DFT results

non-crystalline SiO$_2$ with 4.1 surface OH groups per square nanometer, reaction [C2H3O2]* + Hf(OtBu)4 → OtBu* + [C2H3O2]Hf(OtBu)3 (Hf(OtBu)4 = tetrakis(tert-butoxo)hafnium) at a full inhibitor layer of acetic acid (bound by AcOH + OH* → C2H3O2* + H2O; 3.4 per nm²), 1.45 nm² supercell | r²SCAN+rVV10 (remark: an unconfirmed saddle; one patch of a glass that a learned potential made; the slab has a lower form) | shorter of the two Hf-O distances involved in the reaction at the transition state 2.52 Å | longer active Hf-O distance in the transition state 3.70 Å | shorter of the two O-Si distances involved in the reaction at the transition state 1.66 Å | longer active O-Si distance in the transition state 2.42 Å
the reaction cyclo[C(CH2CH3)CH2CH2CHCHCH]* → cyclo[C(CH2CH3)CH2CHCHCHCH]* + H* on Mo(110) | optB88-vdW//rev-vdW-DF2 (remark: not checked against measurements) | ΔE of reaction with adsorbates at infinite separation -0.48 eV
α-gallium mononitride, W$_{i}$ center | r²SCAN | Bader charge on W for defect charge state q = +5 2.14 e | Bader charge on W for defect charge state q = +4 1.80 e | Bader charge on W for defect charge state q = +2 1.59 e | Bader charge on W for defect charge state q = 0 1.28 e
NMe3 adsorbed on bare C54-TiSi2(001), molecular adsorption, coverage 0.64 nm⁻² | r²SCAN+rVV10 (remark: the thin slab distorts; the surface is metastable, as it has a lower form) | deformation energy of the substrate 0.15 eV | adsorbate deformation energy 0.07 eV | adsorbate-surface interaction energy relative to the deformed fragments -1.51 eV | dispersion component of the adsorption energy from the nonlocal correlation functional -0.35 eV
InGaZnO$_4$ in the amorphous phase, Zn atom (bonded to 4 O; 2.64 Å from the defect) at an O vacancy (charge 0; the missing O was bonded to 1 Ga and 3 Zn; nearest metals Zn at 1.7 Å, Zn at 1.8 Å, Ga at 1.8 Å, Zn at 2.6 Å and In at 3.4 Å) | r²SCAN (remark: such values missed their lab check; a learned potential made the glass) | zinc-67 quadrupolar coupling C_Q -22.7 MHz | quadrupole asymmetry parameter η 0.89
P21/c-phase Hf$_{0.5}$Zr$_{0.5}$O$_2$ with an uncompensated oxygen-vacancy concentration of 1.56% of oxygen sites, σ = 0, single SQS configuration, Hf$_{16}$Zr$_{16}$O$_{63}$ | PBEsol (remark: not checked against measurements) | energy relative to the polar orthorhombic Pca2_1 phase -50.1 meV per formula unit
the gas-phase reaction GaMe2(nBu) → GaMe2 + nBu | ωB97M-V//PBE0-D3(BJ) (remark: not checked against measurements) | bond dissociation enthalpy, ΔH_298 301.5 kJ/mol | reaction Gibbs free energy at 298 K and 1 bar 243 kJ/mol | reaction Gibbs free energy at 500 K and 1 bar 202 kJ/mol | reaction Gibbs free energy at 700 K and 1 bar 162 kJ/mol
cobalt metal(0001) surface [P6$_3$/mmc, No. 194], unreconstructed surface | r²SCAN+rVV10 on rescaled PBEsol geometries (remark: not checked against measurements) | work function φ 5.08 eV; vs experiment: Co (hcp, P63/mmc): work function = 5.1 eV ((0001) face, 300 K, photoemission)
amorphous gallium zinc oxide with an atomic Ga:Zn ratio of 1:2, O atom (bonded to 4 Zn; 3.91 Å from the defect) at interstitial H (charge -1; as H on metal; nearest metals Ga at 1.5 Å, Zn at 2.2 Å, Zn at 2.3 Å, Zn at 2.9 Å and Zn at 3.4 Å) | LAK on r²SCAN geometries (remark: such values missed their lab check; a learned potential made the glass; usually not the lowest form at this charge) | C_Q(¹⁷O) 1.83 MHz
inward diffusion of C at the Al/Ni-terminated NiAl(110) surface, 1.4 C atoms/nm², from its most stable site up to 2.15 Å deep to that 2.15 to 4.3 Å deep | rev-vdW-DF2 + harmonic transition-state theory (remark: not checked against measurements; a whole plane shifted sideways, so it may depend on the slab's size) | log₁₀[k(200 °C)/s⁻¹] 3.3 | log₁₀[k(300 °C)/s⁻¹] 5.0 | log₁₀[k(400 °C)/s⁻¹] 6.2
reaction Rh(EtCp)(cod)(g) + 9/2 CH3CH(CH3)OH(g) → Rh(s) + 9/2 CH3C(CH3)O(g) + 15/2 C2H4(g), cod: 1,5-cyclooctadiene | CCSD(T) with measured sublimation enthalpies | ΔH$_r$ at 298 K 5.32 eV
bare Cu(111), C atom (bonded to H and 2 C, and to Cu of the surface) of intact adsorbed hexafluoroacetylacetone (enol), coverage 1.14 per nm² | PBEsol ΔSCF on r²SCAN+rVV10 geometries (remark: not checked against measurements) | core-level C 1s binding-energy shift (relative to C bonded to H and 2 C in gaseous Hhfac, after adding the adsorbate-free surface's work function) -2.59 eV
Si(100)-(2×1), with one H on each dimer atom, etch step Br2(g) → Br (on its neighbour Si) + Br (on the site's own Si), with the surface's Si-Si parted (the first reaction of Br2 near the Si-Si back bond of (*Si)2(*SiH)SiH), 1.18 nm² cell | transition-state theory on HSE06-D3(BJ)//r²SCAN+rVV10 (remark: r2SCAN+rVV10 missed its lab check on barriers; another bond may react more easily) | log10 of the reaction rate per free site (s⁻¹) from the gas at 1 Torr and 25 °C -0.5 | log10 of the reaction rate per free site (s⁻¹) from the gas at 1 Torr and 250 °C 0.7 | log10 of the reaction rate per free site (s⁻¹) from the gas at 1 Torr and 600 °C 1.5 | log10(k/s⁻¹) from the adsorbed state at 25 °C 2.9 | log10(k/s⁻¹) from the adsorbed state at 250 °C 7.0 | log10(k/s⁻¹) from the adsorbed state at 600 °C 9.2
adsorbate-free Al$_{0.25}$Ga$_{0.75}$N(10$\bar{1}$0), reaction NH3(g) → NH2* + H* (dissociative adsorption; NH2 goes to the Ga atom and H to the N atom) at two bonded surface atoms (bare Ga and bare N), 1.29 nm² surface cell | ωB97M-V//r²SCAN+rVV10 (remark: not checked against measurements; one random arrangement of the alloy; the adsorbed state is at another site) | adsorption energy before reaction (negative if bound) -1.94 eV
gas-phase reaction AsH2(NHtBu) → AsH2(NH2) + Me2C=CH2 | CCSD(T)//PBE0-D3(BJ) (remark: not checked against measurements) | ΔH^‡(298 K), single step 279.8 kJ/mol
Si3N4 [P63/m], β-Si3N4-type structure, in tension along [0001], other stresses relaxed | r²SCAN | strain energy at 1% tensile strain 1.7 meV/atom | strain energy at 2.5% tensile strain 10.3 meV/atom | strain energy at 5% tensile strain 39.1 meV/atom | strain energy at 7.5% tensile strain 83.6 meV/atom | strain energy at 10% tensile strain 141.1 meV/atom | strain energy at 12.5% tensile strain 208.9 meV/atom